Calculated properties

orthorhombic SRO, (121)-oriented surface by r²SCAN → WF 4.39 eV [experiment: SrRuO3 (perovskite, Pnma): work function = 5.2 eV]
calcium palladium phosphide (Ca$_2$Pd$_6$P$_3$) (space group P-62m) by r²SCAN → ρ$_{ph}$(300 K) along the best-conducting direction (r2SCAN, SOC-corrected where applicable) 19.33 micro-ohm cm
BaCdOTe (space group P4/nmm) by r²SCAN → computed bandgap energy 0.00 eV
Bi$_2$Ge$_2$Se$_5$ (space group P-3m1) by G0W0@r²SCAN → electron energy at the onset of rapid impact ionization from G0W0 3.92 eV, one-shot GW band gap adopted for the impact-ionization rate calculation 0.83 eV, onset of fast hole impact ionization (II) in one-shot GW 3.5 eV, G_0W_0 lifetime τ$_e$ at E − E$_{CBM}$ = 15 eV 0.46 fs
PbSiO4 (space group P3121) by MPB, on r²SCAN with the gap of HSE06 → shortest wavelength with anomalous dispersion in a waveguide 860 nm
copper gallium telluride (CuGaTe$_2$) (space group I-42d), temperature: 300 by Boltzmann equation in PET-MAD, on a structure that the potential relaxed and DFT didn't → ratio of coherences' conductivity κ$_C$ to total lattice thermal conductivity at 300 K (Boltzmann equation, machine-learned force field) 1.13 %, 4ph share of the total scattering rate of heat-carrying phonons at 300 K (phonon BTE with an ML potential) 15.8 %, Λ at κ$_{cum}$/κ$_L$ = 0.5 (MLP-based phonon BTE, 300 K) 190.0 nm, a-axis lattice thermal conductivity at 300 K (BTE, machine-learned potential) 12.19 W/m-K, phononic thermal conductivity κ$_{ph}$ parallel to the crystallographic b axis at 300 K from the BTE with a machine learning potential (MLP) 12.19 W/m-K, lattice thermal conductivity κ$_L$ in the c direction at 300 K from the phonon BTE with a machine learning interatomic potential 11.94 W/m-K [experiment: thermal conductivity = 6.7 W/(m K) (300 K, less the electrons' part, lattice part), thermal conductivity = 8 W/(m K) (polycrystal, 295 K, laser flash with Dulong-Petit heat capacity)]
Mg2VF6 (space group P42/mnm) by r²SCAN+U (remark: the magnetic order is undecided) → net spin moment 0.33 Bohr magnetons per atom
SbTeSe$_3$ (space group P-1) by r²SCAN+rVV10 → theoretical density 5.72 g/cm³, signed distance to the hull of all other phases (positive above) 55 meV/atom, E$_{coh}$ 2.78 eV/atom